- Bi3 P3 S8 W4 (P3): HSE06 computed band gap 1.1 eV
- Mg2GeO4 (Imma): r2SCAN bulk modulus B_0 163 GPa [measured: Mg2GeO4 (phase not stated): bulk modulus = 179 GPa]
- Ge2Mo2N5 (P63/mmc): r2SCAN formation energy with respect to competing phases 35 meV atom⁻¹, density of states at the Fermi energy 0.12 per eV per atom
- In1 Li1 Pt1 Ti1 (F-43m), temperature: 600, carriers: holes, doping: 19: r2SCAN AMSET p-type PF_best/PF_worst at 600 K and the optimal doping for the best axis 1.0, p-type zT_max at 600 K for an assumed κ_lat 2.49, valence-band deformation potential 0.8 eV, electronic contribution to the dielectric constant as entered in AMSET 19.9, static dielectric constant ε_s (AMSET input) 29.5, effective polar optical phonon energy 26 meV
- Li2Mg3Ge2Te6 (R-3m): r2SCAN+rVV10 cell volume per atom 25 Å³ per atom
- Th3PaC4 (C2/m): PBEsol G-modulus 77 GPa, modulus of elasticity 196 GPa
- (111) Mo5 Rh2 Ti3 surface (P4/mmm): r2SCAN work function φ 4.3 eV
- Be2 Co1 Ni1 (Pmc21): r2SCAN volumetric mass density 6.26 g/cc, formation energy with respect to competing phases 143 meV atom⁻¹, cohesive energy E_c 4.45 eV atom⁻¹, density of states at the Fermi energy 0.36 per eV per atom
- Ir1 Os1 Re6 (Pmm2): r2SCAN G-modulus 221 GPa, modulus of elasticity 561 GPa
- Al2 Mn1 (I4/mmm): r2SCAN cell volume per atom 14 Å³ per atom
- F4 O1 Ta2 (Im-3m): r2SCAN computed band gap 0.0 eV
- S2 Si1 (I-4), temperature: 300: r2SCAN lattice thermal conductivity along [001] at 300 K obtained by solving the BTE with r2SCAN force constants 3.43 W/(m·K)
- orthorhombic LaInO3 (Pnma): r2SCAN volumetric mass density 7.12 g/cc, formation energy with respect to competing phases -31 meV atom⁻¹, cohesive energy E_c 5.77 eV atom⁻¹
- Ti2GaN (P63/mmc): PBEsol G-modulus 119 GPa, modulus of elasticity 289 GPa
- Cu3 Ga1 S4 (Pmn21): r2SCAN magnetic moment per atom 0.0 μB per atom
- Be1 C1 O3 (R-3c): HSE06 computed minimum direct band gap 6.79 eV
- Mo1 O6 V3 (R3): r2SCAN+U magnetic moment per atom 0.0 μB per atom
- K3 N3 Re1 (P63/m): r2SCAN (remark: the magnetic order is undecided) largest atomic magnetic moment 0.27 Bohr magnetons, magnetization 0.00 T, energy gain of the FM state over the most stable alternative spin configuration -1 meV per magnetic atom
- Au1 Ba2 P1 (I41/amd): r2SCAN+rVV10 phononic thermal conductivity κ_ph parallel to the crystallographic a axis at 300 K from the BTE at the r2SCAN level 1.94 W/(m·K), lattice thermal conductivity along the b axis at 300 K (BTE, r2SCAN) 1.94 W/(m·K), lattice thermal conductivity along [001] at 300 K obtained by solving the BTE with r2SCAN force constants 0.96 W/(m·K), r2SCAN BTE mean free path Λ_50 at 50% thermal conductivity accumulation at 300 K 10.6 nm, isotope-pure κ_ph at T = 300 K, averaged over directions (BTE, r2SCAN) 1.61 W/(m·K), proportion of heat-carrying phonon scattering due to four-phonon interactions in an r2SCAN BTE calculation at 300 K 16.0 %
- Ga2 P2 S1 Zn1 (Cmc21): r2SCAN volumetric mass density 4.11 g/cc, formation energy with respect to competing phases 48 meV atom⁻¹, cohesive energy E_c 3.44 eV atom⁻¹
- Al1 B2 O6 Ti1 (R-3), temperature: 300: Boltzmann equation in PET-OMat, on a structure that the potential relaxed and DFT didn't (remark: without scattering by spins) mean phonon thermal conductivity κ_ph at 300 K from the Peierls-Boltzmann equation with a learned interatomic potential 20.13 W/(m·K), BTE-calculated κ_latt in the direction of easiest heat flow at 300 K (ML interatomic potential) 20.47 W/(m·K), LTC in the most thermally resistive direction at 300 K from the phonon Boltzmann equation with MLIP force constants 19.44 W/(m·K), lattice thermal conductivity anisotropy ratio κ_max/κ_min at 300 K (BTE, machine-learned potential) 1.05, isotopically pure mean κ_L at 300 K (MLIP, BTE) 20.46 W/(m·K), a-axis lattice thermal conductivity at 300 K (BTE, machine-learned potential) 20.47 W/(m·K)
- As1 B1 O3 (P212121): r2SCAN (remark: without LO-TO splitting) highest optical phonon frequency at Γ 1372 cm⁻¹
- Ga4GeSiTe2 (I-42m): r2SCAN+rVV10 magnetic moment per atom 0.0 μB per atom
- Ba4 Ir1 O6 (R-3c): r2SCAN magnetic moment per atom 0.0 μB per atom
- As4 Ge5 Ni1 (I-4): HSE06 formation enthalpy 0.0 eV atom⁻¹
- hexagonal BaZrSe3 (P63/mmc): r2SCAN+rVV10 cell volume per atom 28 Å³ per atom
- Ge1 Te3 (P4/mmm): r2SCAN+rVV10 G-modulus 17 GPa, modulus of elasticity 46 GPa
- Cu1 Ge1 Os2 Ru3 V3 (R3m): r2SCAN cell volume per atom 13 Å³ per atom
- cubic CsCdBr3: r2SCAN+rVV10 bulk modulus B_0 32 GPa
- KCrF3 (Pnma): HSE06 computed band gap 3.8 eV
- Cs2TlCdGaSe4 (P212121): HSE06 computed band gap 2.7 eV
- Ni2SiO4 spinel: r2SCAN+U largest atomic magnetic moment 1.70 Bohr magnetons, magnetization 0.00 T, energy gain of the FM state over the most stable alternative spin configuration -2 meV per magnetic atom [measured: Ni2SiO4 (Pnma): ordered moment = 2.08 μB (for Ni, the larger of two sites' moments, at 2 K, by neutron diffraction, on a powder)]